Calculated properties

chalcopyrite-type ZnGeP2
functional: r²SCAN+D3
bulk modulus: 88 GPa
experiment: bulk modulus 79 GPa (energy-dispersive x-ray diffraction in a diamond anvil cell)

half-Heusler HfNiSn (space group F-43m)
functional: r²SCAN0
bulk modulus: 147 GPa

Th3P4-type La3S4
functional: PBE+D3
bulk modulus: 83 GPa
experiment: bulk modulus 71.3 GPa (experimental value quoted in Table 1)

beta-Ga2O3
functional: PBE+D3
bulk modulus: 162 GPa
experiment: bulk modulus 185 GPa (β, single crystal)

NdB6 (space group Pm-3m)
functional: BLYP
bulk modulus: 166 GPa
experiment: bulk modulus 205 GPa (200 K, from elastic constants)

orthorhombic perovskite ScAlO3, on the r2SCAN structure
functional: RPA
bulk modulus: 227 GPa
experiment: bulk modulus 232 GPa (orthorhombic perovskite, 298 K)

dimorphite (As4S3)
functional: r²SCAN+D3
bulk modulus: 11 GPa
experiment: bulk modulus 17 GPa (β, 298 K, isothermal)

chalcopyrite CuGaS2 (space group I-42d)
functional: r2SCAN
bulk modulus: 86 GPa
experiment: bulk modulus 96 GPa

WB4 (space group P6_3/mmc)
functional: LDA
bulk modulus: 320 GPa
experiment: WB4 (hexagonal hP10, P63/mmc): bulk modulus 262.5 GPa (single crystal, 295 K, single-crystal X-ray diffraction under pressure to 54 GPa)

rocksalt CrN
functional: r²SCAN0
bulk modulus: 288 GPa
experiment: bulk modulus 257 GPa (powder, 300 K, synchrotron X-ray diffraction in a large-volume press)

fluorite-type AuGa2
functional: optB86b-vdW
bulk modulus: 73 GPa

AlAs
functional: MS2
bulk modulus: 77 GPa
experiment: bulk modulus 74 GPa (X-ray diffraction in a diamond anvil cell)

chalcopyrite CdGeAs2 (space group I-42d)
functional: RPBE
bulk modulus: 47 GPa
experiment: bulk modulus 70 GPa

monoclinic ZrO2 (space group P21/c)
functional: HSE06, Reuss's bound, as under hydrostatic pressure
bulk modulus: 201 GPa
experiment: bulk modulus 187 GPa (single crystal, average of single-crystal elastic constants from Brillouin scattering)

EuTiO3 (space group Pm-3m)
functional: optB86b-vdW
bulk modulus: 189 GPa
experiment: bulk modulus 180.9 GPa (cubic perovskite, powder, 300 K, high-pressure x-ray diffraction)

γ-Ge3N4 (space group Fd-3m)
functional: optB86b-vdW
bulk modulus: 222 GPa
experiment: bulk modulus 296 GPa (γ)